orthorhombic lanthanum gallate
functional: HISS
theoretical band gap: 6.64 eV
experimental value: band gap = 4.4 eV

Cu2GeS2Te [Imm2, No. 44], (100) face, 7.8 Å thick film
functional: DFT-HSE06
theoretical band gap: 1.16 eV